{"compound": "MgAl2H8", "space_group": "C2/m", "method": "r2SCAN+rVV10", "formation energy [eV/atom]": -0.11, "observed": "MgAl2H8 (P-3m1): formation enthalpy -70.6 kJ/mol (at 298.15 K)"}
{"compound": "cubic HfMo₂", "space_group": "Fd3̄m", "method": "DFT (r2SCAN)", "volume [Å³/atom]": 17.9, "observed": "volume 18.13 Å³/atom (diffraction)"}
{"compound": "2H-copper indium oxide", "method": "DFT (r2SCAN)", "density [g/cm³]": 6.38}
{"compound": "orthorhombic KTaSe₃", "space_group": "Cmc2₁", "method": "DFT (r2SCAN)", "formation energy [eV/atom]": -1.11}
{"compound": "monoclinic S₃Cl", "space_group": "C2", "method": "r2SCAN+D4", "volume [Å³/atom]": 27.5}
{"compound": "monoclinic NaMnCl₄", "space_group": "P2₁/c", "method": "r2SCAN+U+rVV10", "formation energy [eV/atom]": -1.51}
{"compound": "K3Al2F9", "space_group": "R3m", "method": "hybrid DFT (HSE06)", "calculated least direct gap [eV]": 9.43}
{"compound": "orthorhombic NaFeGeF₇", "space_group": "Imma", "system": "element: Na", "method": "DFT (r2SCAN)", "mean binding energy of the Na [eV per atom]": 3.62, "mean voltage for removing all the Na [V]": 3.62, "swelling with the Na, against the emptied crystal [%]": 17.1, "energy above rivals with all the Na removed [meV per atom]": -3, "mean voltage of taking out all its Na [V]": 3.62}
{"compound": "Rb3OBr", "space_group": "Pm-3m", "method": "hybrid DFT (HSE06)", "calculated least direct gap [eV]": 1.61}
{"compound": "LiCdBi", "space_group": "F-43m", "method": "r2SCAN+rVV10", "magnetic moment [μB/atom]": 0.00}
{"compound": "monoclinic NSe₂Br₃", "space_group": "C2", "method": "hybrid DFT (HSE06)", "calculated least direct gap [eV]": 1.42}
{"compound": "trigonal Cr₂WO₆", "space_group": "P3̄1m", "method": "DFT (r2SCAN)", "largest atomic moment [μB]": 2.30, "magnetisation [T]": 0.00, "lead of parallel spins over the best other order [meV per magnetic atom]": -113, "observed": "Cr2WO6 (P42/mnm): ordered moment 2.14 μB (for Cr, 4.2 K)"}
{"compound": "cubic Tl₂AgPdF₆", "space_group": "Fm3̄m", "method": "DFT (r2SCAN)", "largest atomic moment [μB]": 0.82, "magnetisation [T]": 0.07, "size of the spin polarisation at Fermi level [%]": 100, "lead of parallel spins over the best other order [meV per magnetic atom]": 23}
{"compound": "orthorhombic Cs₂Cd₃Te₄", "space_group": "Ibam", "method": "DFT (PBE)", "formation energy [eV/atom]": -0.73}
{"compound": "trigonal caesium tellurite", "space_group": "P321", "method": "hybrid DFT (HSE06)", "calculated least direct gap [eV]": 4.87}
{"compound": "monoclinic Li₂AuSb", "space_group": "C2/c", "method": "HSEsol", "calculated band gap [eV]": 0.00}
{"compound": "trigonal dipotassium hexafluoromanganate", "space_group": "P3̄m1", "method": "r2SCAN+U", "formation energy [eV/atom]": -2.94}
{"compound": "cubic Sc₃AlN", "space_group": "Pm3̄m", "method": "DFT (PBE)", "density [g/cm³]": 3.39, "energy above competing phases [meV/atom]": -108, "cohesive energy [eV/atom]": 5.29, "states at Fermi level [per eV per atom]": 0.49}
{"compound": "triclinic Ni₃(SeO₃)₃·H₂O", "space_group": "P1̄", "method": "r2SCAN+U", "density [g/cm³]": 4.32, "energy above competing phases [meV/atom]": -2}
{"compound": "Lu2InN3", "space_group": "P-3m1", "method": "the Wannier-Mott model (on r2SCAN's masses and permittivity)", "calculated binding energy of the exciton that the optical gap counts [eV]": 0.04}
{"compound": "cubic TlPdF₃", "space_group": "Fd3̄m", "method": "DFT (r2SCAN)", "calculated band gap [eV]": 0.46}
{"compound": "orthorhombic LiMnAlO₄", "space_group": "Imma", "method": "r2SCAN+U", "magnetic moment [μB/atom]": 0.00}
{"compound": "rhombohedral Hf₅SnC₃S", "space_group": "R3m", "method": "DFT (r2SCAN)", "bulk modulus [GPa]": 173}
{"compound": "hexagonal Sc₆FeTe₂", "space_group": "P6̄2m", "method": "DFT (r2SCAN)", "volume [Å³/atom]": 22.0}
{"compound": "monoclinic SrLaTaVO₆", "space_group": "Pc", "method": "DFT (r2SCAN)", "formation energy [eV/atom]": -3.27}
{"compound": "La2Mn2Br", "space_group": "P63/mmc", "method": "DFT (r2SCAN)", "calculated band gap [eV]": 0.00}
{"compound": "orthorhombic Li₆SeS₂", "space_group": "Immm", "method": "DFT (PBE)", "density [g/cm³]": 2.09, "energy above competing phases [meV/atom]": 5, "cohesive energy [eV/atom]": 3.37}
{"compound": "orthorhombic Rb₂CrTe₂", "space_group": "Ibam", "method": "DFT (r2SCAN)", "density [g/cm³]": 3.97, "energy above competing phases [meV/atom]": 11, "cohesive energy [eV/atom]": 2.80, "states at Fermi level [per eV per atom]": 0.41}
{"compound": "trigonal BHF₂", "space_group": "P3₁21", "method": "hybrid DFT (HSE06)", "calculated least direct gap [eV]": 9.29}
{"compound": "Cs3(N3)Se", "space_group": "P-421m", "system": "compare: mixture", "method": "BEEF-vdW", "remark": "relaxed again to a volume 8% larger than its try's", "formation energy in BEEF-vdW [eV per atom]": -0.535, "spread of the formation energy over BEEF-vdW's ensemble [eV per atom]": 0.104, "spread of the energy above the mixture of its competing phases [meV per atom]": 4, "share of the ensemble in which it lies below the mixture of its competing phases [%]": 0.0}
{"compound": "rhombohedral NiMnS₂", "space_group": "R3̄m", "method": "hybrid DFT (HSE06)", "magnetic moment [μB/atom]": 0.00}
{"compound": "monoclinic CoFeO₂(OH)₂", "space_group": "P2₁/c", "method": "r2SCAN+U", "calculated band gap [eV]": 1.60}